Calculated properties

HfSiC2 [P63mc]; PET-OMat-S (machine-learned potential); elastic constant C44: 21.84 GPa; Poisson's ratio (Hill average): 0.367; longitudinal speed of sound in a polycrystal: 5.514 km/s; transverse speed of sound in a polycrystal: 2.526 km/s; elastic Debye temperature: 357.1 K
zinc-blende GaSb [F4̄3m, #216]; PET-OMAD-S+D3(BJ) (machine-learned potential); mean lattice thermal conductivity at 300 K: 27.87 W/(m K); mean lattice thermal conductivity at 300 K with a single isotope of each element: 28.62 W/(m K); vs measured: thermal conductivity 33 W/(m K) (zincblende, 298 K)
Ca2Mg2PAsI2 [P2/m]; HISS+SOC; theoretical band gap: 1.9 eV
SiTe₂ [I4̄2d, #122], uniaxial strain ∥ [001]: -1.6%; LDA (remark: doubtful: it relaxed to a cell whose proportions differ from the given one's by over 8%); energy relative to the unstrained cell: -0.051 meV/atom; uniaxial stress, positive in tension: -0.028 GPa
HfHgTe₂ [P3m1, #156]; PBEsol; energy of formation: -0.5 eV/atom
HfPdSi [Pnma, #62]; PBEsol; shear modulus (Hill average): 102.4 GPa; Young's modulus (Hill average): 259.6 GPa; Poisson's ratio (Hill average): 0.267; longitudinal speed of sound in a polycrystal: 5.412 km/s; transverse speed of sound in a polycrystal: 3.050 km/s; elastic Debye temperature: 403.1 K
K2NiF4-type Ba₂O₄Sn; r2SCAN+D3(BJ) (remark: without LO-TO splitting); top optical phonon: 619 cm-1
hexagonal diamond Si [P63/mmc], +1.5% biaxial strain in the (10-10) plane; GFN1-xTB (tight binding); theoretical band gap: 0.3 eV; vs measured: unstrained Si (4-layer polytype, P63/mmc): band gap 1.2 eV (optical transmission)